1. CdInBr3 (cadmium indium bromide) (Pnma, No. 62): r2SCAN+rVV10 density ρ 5.16 g/cm3, E_compound − E_competing phases 40 meV per atom, cohesive energy of the solid 2.57 eV per atom
2. βII-lithium orthovanadate: DFT (r2SCAN) calculated E_g (direct) 4.52 eV [observed: optical gap = 3.87 eV (single crystal, UV-visible transmission edge)]
3. Ba2SnP2F2 (P-4m2, No. 115): BEEF-vdW heat of formation -2.05 eV per atom
4. NaPaKr2Cl6 (P312, No. 149): r2SCAN+rVV10 volume 35.8 Å³ per atom
5. iron antimonate (Cmmm, No. 65): DFT (r2SCAN) heat of formation -1.60 eV per atom
6. Ag2InAlTe4 (I-4): an optimally tuned hybrid (PBE-based) tuned short-range Fock exchange fraction α 32.5 %, second central moment of the Wannier function used in the tuning procedure 3.15 Å²
7. NaCaSb (sodium calcium antimonide) (P6_3/mmc, No. 194): DFT (r2SCAN) volume 28.3 Å³ per atom
8. Tl2BaTe2O8 (R-3m): PBE, averaged at 300 K average hole effective mass 4.65 m0
9. Th2CN (R-3m): DFT (PBEsol) logarithmic average phonon frequency ω_log 26.4 meV, London penetration depth λ_L in the clean limit 52 nm, clean-limit coherence length 265 nm, relative spread of the superconducting gap Δ_k across the Fermi surface 37 %, λ⟨ω²⟩ 516 meV²
10. MgCdS2 (Pna21): G0W0 with spin-orbit coupling calculated band-gap energy 3.89 eV
11. Ni4MnO5 (R-3m): r2SCAN+U heat of formation -1.38 eV per atom
12. RbTlSe (rubidium thallium selenide) (Pnma, No. 62): the Bethe-Salpeter equation (on r2SCAN's bands) BSE binding energy of the lowest singlet exciton 0.387 eV, energy of the lowest singlet exciton relative to the lowest triplet 75.6 meV
13. RbB2F7 (P1, No. 1): r2SCAN+rVV10 calculated band-gap energy 9.02 eV
14. BaPdSnBi intermetallic (Cmcm, No. 63): r2SCAN+rVV10 density ρ 8.18 g/cm3, cohesive energy of the solid 3.97 eV per atom, density of states at the Fermi level 0.374 per eV per atom
15. MgIr7 intermetallic (Fm-3m, No. 225): DFT (r2SCAN) hyperbolic window width ΔE 0.00 eV, chroma in the L*a*b* color space 0.00, L* 89, a* value 0.00, b* 0.00, smallest eigenvalue of the plasma frequency tensor 7.49 eV
16. K2SeS4 (C2/m): r2SCAN+rVV10 heat of formation -0.71 eV per atom
17. zircon-type bismuth vanadate: DFT (r2SCAN) density ρ 6.26 g/cm3, E_compound − E_competing phases -64 meV per atom, cohesive energy of the solid 5.17 eV per atom [observed: density = 6.25 g/cm³ (dreyerite, X-ray)]
18. NaAcSb2Te (P4/nmm, No. 129): r2SCAN+rVV10, for the best-conducting or the mean polarisation lowest plasmon energy for the most conductive or the average polarisation 14.35 eV
19. LuMnB2 (lutetium manganese boride) (Pnma, No. 62): DFT (r2SCAN) volume 11.5 Å³ per atom
20. Sr2Pt4As3 (strontium platinum arsenide) (I-4m2, No. 119): DFT (r2SCAN) total magnetic moment per atom 0.00 μB per atom
21. Li2CoO3 (Fddd): r2SCAN+U total magnetic moment per atom 0.00 μB per atom
22. Cs2Ni(NO3)4 (P-1, No. 2): a symmetry test for polarity (on r2SCAN+U's structure) intrinsic coercive field 0.0 MV/cm
23. Rh2CdIn intermetallic (P4/mmm, No. 123): DFT (r2SCAN) density ρ 11.02 g/cm3, cohesive energy of the solid 3.97 eV per atom, density of states at the Fermi level 0.367 per eV per atom
24. LiBiTi2O6 (lithium bismuth titanium oxide) (R3, No. 146): hybrid DFT (HSE06) calculated E_g (direct) 4.22 eV, density ρ 5.93 g/cm3, E_compound − E_competing phases 62 meV per atom
25. tin(IV) selenite (P-3, No. 147): hybrid DFT (HSE06) calculated band-gap energy 4.39 eV
26. RbKPdTe2 (rubidium potassium palladium telluride) (Imm2, No. 44): r2SCAN+rVV10 heat of formation -0.93 eV per atom
27. Na2LuScO4 (sodium lutetium scandium oxide) (P2/m, No. 10): hybrid DFT (HSE06) (remark: without LO-TO splitting) highest Γ-point phonon frequency 561 cm⁻¹
28. SbBO3 (Pc): r2SCAN, of the electrons alone n_max − n_min 0.109, real part of the refractive index 1.829
29. SrHg4 intermetallic (Imma, No. 74): DFT (r2SCAN) calculated band-gap energy 0.00 eV
30. NaTlO (sodium thallium oxide) (R-3m, No. 166): r2SCAN, of the electrons alone, at long wavelengths n_max − n_min 0.245, real part of the refractive index 2.426
31. Y2WSiO8 (I-4): hybrid DFT (HSE06) volume 11.6 Å³ per atom
32. Rb3(N3)Cl2 (C2/m, No. 12): DFT (r2SCAN) volume 29.2 Å³ per atom